{"compound": "monoclinic Cu2GeS3", "space_group": "Cc", "lab value": "band gap 1.59 eV (exciton photoluminescence)", "method": "B3LYP", "calculated minimum direct band gap [eV]": 1.230}
{"compound": "cubic InN", "system": "(1 1 0)-oriented surface, 5.4 Å thick film", "lab value": "bulk InN (zincblende, F-43m): band gap 0.61 eV (direct)", "method": "HSEsol", "calculated band gap Eg [eV]": 1.31}
{"compound": "InSbSe3", "space_group": "R3m", "system": "2D slab, 1L", "method": "HSE06@PBE", "remark": "doubtful", "E_vac − E_CBM [eV]": 4.82}
{"compound": "hexagonal Laves phase TaCr2", "system": "(10-10)-oriented surface, 8.4 Å thick film", "method": "PET-OMAD-S (machine-learned potential)", "γ_surf [J/m²]": 3.22}
{"compound": "PdTeSe", "space_group": "P3m1", "system": "neutral H interstitial, 27-atom simulation cell", "method": "PBE", "maximum change in position of a host atom [Å]": 0.433}
{"compound": "ZnCdO2", "space_group": "P4/mmm", "system": "(1 1 0)-oriented surface, 9.2 Å thick film", "method": "PBE", "electron work function [eV]": 4.81}
{"compound": "Hf9Si9C16P2", "space_group": "R3m", "system": "two solute atoms far from each other", "method": "PBEsol", "remark": "doubtful", "total spin moment ms of the cell [μ_B]": 0.409, "largest on-site spin moment [μ_B]": 0.015, "defect pairing energy (negative when pairing is favourable) [eV]": -0.052}
{"compound": "m-ZrO2", "system": "(0 1 0)-oriented surface, 7.8 Å thick film", "lab value": "ZrO2 (monoclinic, P21/c): mean surface energy 2.9 J/m² (surface enthalpy, hydrated surface, averaged over facets, calorimetry on nanoparticles)", "method": "PET-OMat-S (machine-learned potential)", "γ_surf [J/m²]": 2.19}
{"compound": "h-TiAl2", "system": "(0 1 0)-oriented surface, 12.1 Å thick film", "method": "PBEsol", "electron work function [eV]": 4.31}
{"compound": "YC6", "space_group": "P63/mmc", "system": "neutral C self-interstitial, 42-atom simulation cell, C-rich chemical potentials", "method": "PET-OMAD-S (machine-learned potential)", "formation energy [eV]": 2.37}
{"compound": "WMoSeTe3", "space_group": "P21/m", "system": "2D slab, 1L", "method": "optB88-vdW", "remark": "doubtful", "E_vac − E_CBM [eV]": 3.73}
{"compound": "ZrAsBr", "space_group": "P3m1", "system": "sheet, 2 layers", "method": "vdW-DF-cx", "remark": "doubtful", "valence band maximum below the vacuum level [eV]": 6.12}
{"compound": "La3YO6", "space_group": "P3m1", "system": "(11-20)-oriented surface, 5.8 Å thick film", "method": "PBEsol", "valence band maximum below the vacuum level [eV]": 3.82}
{"compound": "ZnInAlO4", "space_group": "R3m", "system": "(11-20)-oriented surface, 6.6 Å thick film", "method": "r2SCAN+D3(BJ)", "valence band maximum below the vacuum level [eV]": 6.45}
{"compound": "Ba3Sr", "space_group": "Fm-3m", "method": "PBE", "K0 [GPa]": 8}
{"compound": "GeBi2Te4", "system": "neutral Bi-on-Te antisite defect (next to 3 Ge) in a sheet, +1% in-plane biaxial strain, 28-atom supercell", "method": "HSE06", "largest on-site spin moment [μ_B]": 0.164}
{"compound": "TiW5", "space_group": "Cmmm", "system": "(010) surface, 20.2 Å film", "method": "PET-MAD-S 1.6 (machine-learned potential)", "γ_surf [J/m²]": 3.49}
{"compound": "simple cubic Ge", "space_group": "Pm-3m", "system": "(111) surface, 6.2 Å film", "method": "r2SCAN", "remark": "doubtful: this method may have relaxed the cell to another structure than the given one", "average DOS within approximately ±0.2 eV of the Fermi level [states/eV per atom]": 0.253}
{"compound": "L12 Ni3Mn", "system": "(1 1 1)-oriented surface, 6.1 Å thick film", "method": "PBE", "remark": "doubtful: it includes the strain energy of another functional's geometry", "γ_surf [J/m²]": 2.03}
{"compound": "Cd4TeSe2S", "space_group": "P-42m", "method": "PBEsol", "formation enthalpy [eV atom⁻¹]": -0.51}
{"compound": "TiWN", "space_group": "P3m1", "system": "(11-20) surface, 6.0 Å film", "method": "PBEsol", "average DOS within approximately ±0.2 eV of the Fermi level [states/eV per atom]": 0.691}
{"compound": "VW2Si6", "space_group": "C2/m", "system": "(0 1 0)-oriented surface, 6.7 Å thick film", "method": "PBEsol", "nearest-neighbor distance averaged over all atoms [Å]": 2.515, "z_max − z_min of the slab's atomic positions [Å]": 4.604, "shortest nearest-neighbor distance [Å]": 2.481}
{"compound": "Mo2WO9", "space_group": "P-3m1", "method": "PBEsol", "remark": "doubtful: the gap is so narrow that the bands may be crossed or inverted", "calculated band gap Eg [eV]": 0.09}
{"compound": "GaAl3N4", "space_group": "P-43m", "system": "C substitutional on N, with 12.5% carbon", "method": "PBEsol", "total spin moment ms of the cell [μ_B]": 0.991, "largest on-site spin moment [μ_B]": 0.297}
{"compound": "Ta4VC5", "space_group": "Immm", "method": "PET-OMat-S (machine-learned potential)", "formation enthalpy [eV atom⁻¹]": -0.59}
{"compound": "Ni2PClBr2", "space_group": "Pmm2", "system": "2D slab, 2-layer", "method": "PBE+D3(BJ)", "average DOS within approximately ±0.2 eV of the Fermi level [states/eV per atom]": 0.365, "spin polarization near EF [%]": 1.44, "largest on-site spin moment [μ_B]": 0.784}
{"compound": "SnSi5C6", "space_group": "Cm", "system": "neutral Si monovacancy (site 1 of 5), 36-atom simulation cell", "method": "HSE06", "calculated width of the largest electronic gap close to EF [eV]": 0.985, "calculated highest occupied to lowest unoccupied eigenvalue gap [eV]": 0.336}
{"compound": "orthorhombic As", "system": "2D slab, 2-layer", "method": "PBE+D3", "cleavage energy Ecl [J/m²]": 0.47}
{"compound": "YSc2N3", "space_group": "C2/c", "method": "PBEsol", "K0 [GPa]": 194}
{"compound": "Ti2CN", "space_group": "P-3m1", "system": "(10-10) surface, 5.2 Å film", "method": "r2SCAN", "remark": "doubtful: it includes the strain energy of another functional's geometry", "γ_surf [J/m²]": 2.52}
{"compound": "Hf2ZrS2Se4", "space_group": "Cm", "method": "PBE+D3(BJ)", "directional harmonic mean hole mass ⟨1/mh*⟩⁻¹ [m_e]": 0.274}
{"compound": "HfTaNbC3", "space_group": "Imm2", "system": "(0 1 0)-oriented surface, 6.7 Å thick film", "method": "WC", "electron work function [eV]": 3.28}